DFT results

DFT (r2SCAN) predicts that Ga8CuY2 (P4/mmm) (+1% uniaxial strain along [100]) has a computed E_gap of 0.00 eV.
DFT (r2SCAN) gives Mo3W2 (C2/m) (-0.75% uniaxial strain along [100]) an electronic DOS in a window of about ±0.2 eV centered on the Fermi energy of 0.500 states/eV per atom, an E_strained − E_unstrained of 1.096 meV atom⁻¹ and an axial stress under uniaxial loading (tensile positive) of -2.935 GPa.
PET-MAD-S 1.6 (machine-learned potential) gives trirutile lithium hexafluorotitanate (-1.5% biaxial strain in the (001) plane) a lowest zone-center optical phonon frequency (negative if imaginary) of 59.31 cm-1.
DFT (PBE) predicts that BaNa2Si4 (Ima2) has a V/N of 26.3 Å³/atom. In experiments on it, the volume is 26.21 Å³/atom (296 K, diffraction).
PET-OMat-S (machine-learned potential) gives CrFeIr4Ge2 (R-3m) (remark: without LO-TO splitting) a highest optical phonon frequency at Γ of 288 cm-1.
AM05 gives CoCuAl2 (P4/mmm) (+1.5% uniaxial strain along [100]) an electronic DOS in a window of about ±0.2 eV centered on the Fermi energy of 0.486 states/eV per atom, a Fermi velocity averaged over the Fermi surface of 4.708 10⁵ m/s, a near-E_F spin polarization of -0.49 % and a largest local spin magnetic moment μ_spin of 0.305 μB.
MACE-MPA-0 (machine-learned potential) gives Sr3Hf2TaO9 (P4/mmm) a V/N of 13.9 Å³/atom.
PET-OMat-S (machine-learned potential) gives GeSi2O6 (C2) (+1% biaxial strain in the (001) plane) an E_strained − E_unstrained of 0.766 meV atom⁻¹ and a half-trace of the in-plane stress tensor (compression negative) of 0.850 GPa.
DFT (PBEsol) predicts that AlGa2P3 (Cc) (+2.25% uniaxial strain along [001], other dimensions held) has an average nearest-neighbour interatomic distance of 2.369 angstrom, a min. P–1NN distance of 2.367 angstrom and a longest P bond length in the first coordination shell of 2.393 angstrom.
DFT (PBEsol) predicts that Ag2CuSn (P21/m) has a lattice constant a of 4.892 angstrom, a b lattice parameter of 4.548 angstrom, a length of lattice vector c of 6.036 angstrom, a ρ of 9.843 g/cm^3, an average nearest-neighbour interatomic distance of 2.743 angstrom and an angle β between the conventional lattice vectors a and c of 90.31 degrees.
DFT (LDA) gives Hg6S3SeTe2 (P3m1) a ρ of 8.082 g/cm^3, an average nearest-neighbour interatomic distance of 2.582 angstrom, a lattice constant a of 4.284 angstrom, a length of lattice vector c of 21.12 angstrom and an average Hg-site bond length (4 nearest neighbors) of 2.634 angstrom.
PBE+U gives HfFeRbF7 (Cmcm) a lattice constant a of 6.616 angstrom, a b lattice parameter of 11.15 angstrom and a length of lattice vector c of 8.307 angstrom.
PET-OMat-S (machine-learned potential) predicts that Pt2CoMn (Pmmm) (-3.6% uniaxial strain along [100]) has an E_strained − E_unstrained of 28.92 meV atom⁻¹ and an axial stress under uniaxial loading (tensile positive) of -22.29 GPa.
MEAM (force field) gives Co (Fm-3m) (started as fcc) a total energy with respect to the body-centered cubic phase of -43.68 meV atom⁻¹.
MACE-MPA-0+D3(BJ) (machine-learned potential) predicts that SnMg2Te3 (Immm) has a V/N of 27.3 Å³/atom.
optB88-vdW gives D022 TaAl3 (I4/mmm) a lowest zone-center optical phonon frequency (negative if imaginary) of 151.7 cm-1.
DFT (PBEsol) predicts that an ultrathin sheet of FeCrBr6 (-0.8% biaxial strain in its plane) (remark: not the ground state) has a magnetic moment of 1.00 μB per atom.
DFT (PBEsol) gives YInSi2O7 (C2) a conduction-band effective mass of 0.46 m_e.
PBE+D3(BJ) gives Ga2Hg2Se3Te (P3m1) a ρ of 7.254 g/cm^3, an average nearest-neighbour interatomic distance of 2.580 angstrom, a lattice constant a of 3.749 angstrom, a length of lattice vector c of 17.02 angstrom and an average Hg-site bond length (4 nearest neighbors) of 2.772 angstrom.
DFT (PBE) gives ZrTaSi2 (Pmm2) (at 2.5 GPa) a V/N of 16.6 Å³/atom.
SevenNet-l3i5 (machine-learned potential) predicts that Ba2In2O5 (Ima2) has a V/N of 17.7 Å³/atom. In experiments on it, the volume is 16.97 Å³/atom (diffraction).
PBE+U gives VFe4Li7O12 (C2) a lattice constant a of 5.228 angstrom, a b lattice parameter of 8.694 angstrom, a length of lattice vector c of 9.606 angstrom and an angle β between the conventional lattice vectors a and c of 98.10 degrees.
SCAN gives InScN2 (P-4m2) a direction-averaged hole mass m_h (harmonic mean) of 1.112 m_e.
DFT (PBE) predicts that β-silicon nitride (-1.6% biaxial strain in the (0001) plane) has a computed E_gap of 3.89 eV. In the lab, unstrained Si3N4 (amorphous) shows a band gap of 5.0 eV (approximate value).
GLLB-SC predicts that MoWSe3Te (P3m1) (-2.25% uniaxial strain along [11-20]) (remark: doubtful) has a direction-averaged hole mass m_h (harmonic mean) of 1.360 m_e.
mBJ predicts that Sc2InAl2N5 (C2/m) has a computed E_gap of 2.12 eV.
PET-OMat-S+D3(BJ) (machine-learned potential) gives chalcopyrite lithium thioindate a second-order elastic constant C44 of 25.83 GPa, a Poisson's ratio (Hill) of 0.323, a longitudinal sound speed in the polycrystalline material of 4.302 km/s, a shear sound speed (polycrystalline) of 2.201 km/s and a Debye temperature (elastic) of 261.4 K.
vdW-DF gives Sb3B5N8 (P3m1) an electronic DOS in a window of about ±0.4 eV centered on the Fermi energy of 0.108 states/eV per atom.
DFT (r2SCAN) predicts that Mg4PBr5 (P-62m) (on the lattice of Mg4PCl5) (remark: without LO-TO splitting) has a highest optical phonon frequency at Γ of 440 cm-1.
DFT (r2SCAN) gives WMoO4 (P-6m2) a conduction-band effective mass of 0.64 m_e.
PET-OMat-S (machine-learned potential) gives ZnCdO2 (R3m) (-1% biaxial strain in the (0001) plane) an E_strained − E_unstrained of 1.447 meV atom⁻¹ and a half-trace of the in-plane stress tensor (compression negative) of -1.587 GPa.
PBE+D3(BJ) predicts that Ga2TeSe (R3m) (at 4 GPa) (remark: doubtful: the gap is so narrow that the bands may be crossed or inverted) has a computed E_gap of 0.02 eV. Experiment gives GaTe0.5Se0.5 (alloy, monoclinic, C2/m) a band gap of 1.8 eV (nanostructure, photoluminescence).